LDA predicts that YScAl4 in F-43m has a cell volume per atom of 18.1 Å³/atom.
vdW-DF3-opt2 predicts that Pd2NiNa2Se4 in Fmmm has a maximum phonon frequency at Γ (simulation cell) of 289.1 cm-1.
PBEsol gives Ag2HgSnSe2Te2 in Fmm2 a θ_D^el of 152.7 K.
HISS predicts that Au2TaMg in I4/mmm has an electronic DOS in a window of about ±0.2 eV centered on the Fermi energy of 0.355 states/eV per atom and an average band velocity magnitude at E_F of 6.329 10⁵ m/s.
WC gives Sc2Se2Te in Immm (remark: doubtful: it includes the strain energy of another functional's geometry) a formation energy per atom of -1.54 eV atom⁻¹.
r²SCAN gives SnCu2Cl6 in R-3 (remark: doubtful: it includes the strain energy of another functional's geometry) a formation energy per atom of -0.89 eV atom⁻¹.
PBEsol gives Sn4SiGe3 in P3m1 a lowest Γ-point phonon frequency excluding acoustic modes (imaginary reported as negative) of 35.96 cm-1.
r²SCAN predicts that ZnAu4In3 in P4/mmm has a cell volume per atom of 19.2 Å³/atom.
PET-OMat-S (machine-learned potential) predicts that CdAg3 in Pm-3m (using the Ag3In cell parameters) has a lowest Γ-point phonon frequency excluding acoustic modes (imaginary reported as negative) of 89.59 cm-1.
HSE06 predicts that Al2CuAg3 in Pm has an electronic DOS in a window of about ±0.2 eV centered on the Fermi energy of 0.191 states/eV per atom.
SOGGA11 predicts that ScSbSe in I4/mmm has a Voigt–Reuss–Hill shear modulus of 32.50 GPa, an E_VRH of 85.20 GPa, a c11 of 132.0 GPa, a c12 of 87.76 GPa, a c13 of 25.64 GPa and a c33 of 140.8 GPa.
HSE06+D3(BJ) gives Bi2Sr3Se4Te2 in R-3m a bulk modulus B_0 of 46 GPa.
PET-OMAD-S (machine-learned potential) gives AgAuYSc in F-43m a bulk modulus B_0 of 88 GPa.
mBEEF predicts that Hf4CO3 in P4/mmm has a formation energy per atom of -1.93 eV atom⁻¹.
PBEsol+D3(BJ)-ATM gives AlNaAsH in P63mc (pressurized to 6 GPa) a cell volume per atom of 15.5 Å³/atom.
HSE06 predicts that Ga3In2BN6 in Pmm2 has a theoretical band gap of 1.78 eV.
r²SCAN gives CuPdPtHf in I-4m2 a cell volume per atom of 15.4 Å³/atom.
PBEsol gives SmNaO2 in I41/amd an electronic DOS in a window of about ±0.2 eV centered on the Fermi energy of 2.155 states/eV per atom, a spin polarization around the Fermi energy of 100 % and a largest on-site spin moment of 5.025 μB.
PET-OMAD-S (machine-learned potential) predicts that In2Zn2ScLu3 in I4mm has a Voigt–Reuss–Hill shear modulus of 29.03 GPa, an E_VRH of 76.54 GPa, a maximum phonon frequency at Γ (simulation cell) of 184.7 cm-1, an energy of mixing ΔE_mix (reference states: Sc2ZnIn and Lu2ZnIn, both in space group P4/mmm) of 18.80 meV/atom, a Hill-averaged Poisson ratio of 0.318 and a longitudinal acoustic velocity (polycrystalline average) of 3.489 km/s.
GFN1-xTB (tight binding) gives B2PAs in P-4m2 ((100) in-plane biaxial strain of -0.75%) a theoretical smallest valence-to-conduction band gap at the same k-point of 1.524 eV.
HSE06 predicts that Ti2HfPb3O9 in P4mm (remark: doubtful: two programs disagree under PBEsol) has a c of 13.35 Å.
MGGAC gives OsRbF6 in R-3m a largest on-site spin moment of 2.262 μB.
PBEsol predicts that GaCuCl4 in I-4 has a cell volume per atom of 25.0 Å³/atom. Measurements on GaCuCl4 (P-42c) find a volume of 24.90 Å³/atom (288 K, diffraction).
PET-MAD-S 1.6 (machine-learned potential) gives Pb2TlRbCl6 in R3 a c44 of 7.81 GPa, a Hill-averaged Poisson ratio of 0.378, a longitudinal acoustic velocity (polycrystalline average) of 2.489 km/s, a transverse acoustic velocity v_T in polycrystalline form of 1.103 km/s and a θ_D^el of 114.1 K.